At the SevenNet-l3i5 (machine-learned potential) level, Hf1 O8 Ti2 W1 [Imm2, No. 44] (-1.6% strain applied along the [010] axis) shows a volume of 11.5 Å³ per atom.
At the PET-OMat-S+D3(BJ) (machine-learned potential) level, Al2 B1 Ga2 P5 [R3m, No. 160] shows a bulk modulus of 95 GPa.
At the PBE+U level, F3 Mn3 O4 Sb1 [R3, No. 146] shows a formation energy of -2.25 eV per atom.
At the DFT-PBE level, Al1 Ga1 Sb2 [P-4m2, No. 115] shows a density of 4.684 g/cm³, a mean distance to the nearest neighbour of 2.695 Å, a lattice constant a of 4.404 Å, a lattice constant c of 6.219 Å and a mean distance from the Sb site to its 4 nearest neighbours of 2.696 Å.
At the DFT-r2SCAN level, Al2 O6 Sn1 Sr1 [P4/mmm, No. 123] (remark: doubtful) shows a density of states within about 0.2 eV of the Fermi level of 0.121 states/eV per atom.
At the DFT-HSE06 level, an ultrathin sheet of Se4 Sn1 Ti1 (remark: doubtful: this k-mesh is coarse for a metal) shows a work function of 5.92 eV.
At the DFT-PBEsol level, As4 Fe1 [C2/c, No. 15] (ε_biax = +3% in the (100) plane) shows a volume of 18.7 Å³ per atom.
At the DFT-PBEsol level, WMo3C4 [P63/mmc] (+2.4% biaxial strain in the (0001) plane) shows a density of states within about 0.4 eV of the Fermi level of 0.374 states/eV per atom, an energy relative to the unstrained cell of 23.91 meV/atom and a mean in-plane stress, positive in tension of 15.10 GPa.
At the DFT-PBE level, tetragonal BaTiO3 [P4mm] (-4.5% uniaxial strain along [001], other dimensions held) (remark: doubtful) shows a shortest distance from O to its first shell of neighbours of 1.854 Å.
According to PET-OMat-S (machine-learned potential), O6 Sn1 Sr2 Zr1 [Fm-3m, No. 225] has a lowest optical phonon at the zone centre (negative if imaginary) of -158.1 cm⁻¹.
According to rSCAN, Sr2ZrTiO6 [P4mm] has a volume of 13.2 Å³ per atom.
At the rVV10 level, Pt1 S2 Se2 Ta1 [C2/m, No. 12] shows a mean distance from the Ta site to its 6 nearest neighbours of 2.578 Å.
According to revPBE+D3(BJ), Ga4 N3 P1 [P-43m, No. 215] has a volume of 13.5 Å³ per atom.
According to DFT-PBE, M'-GdTaO4 has a net magnetic moment of 1.17 μB per atom. In the lab, GdTaO4 (C2/c) shows a saturation moment per atom of 1.147 μB (powder, saturating magnetisation at 2 K and 9 T).
At the SevenNet-0 (machine-learned potential) level, Nb2 S5 [I4/mmm, No. 139] shows a volume of 34.5 Å³ per atom.
According to rev-vdW-DF2, Mo1 S4 V1 [P-6m2, No. 187] (ε_biax = +2% in the (0001) plane) has a density of states within about 0.2 eV of the Fermi level of 0.326 states/eV per atom, a spin polarisation near the Fermi level of -46.96 %, a largest spin moment on one atom of 0.719 μB, an energy relative to the unstrained cell of 10.09 meV/atom and a mean in-plane stress, positive in tension of 4.673 GPa.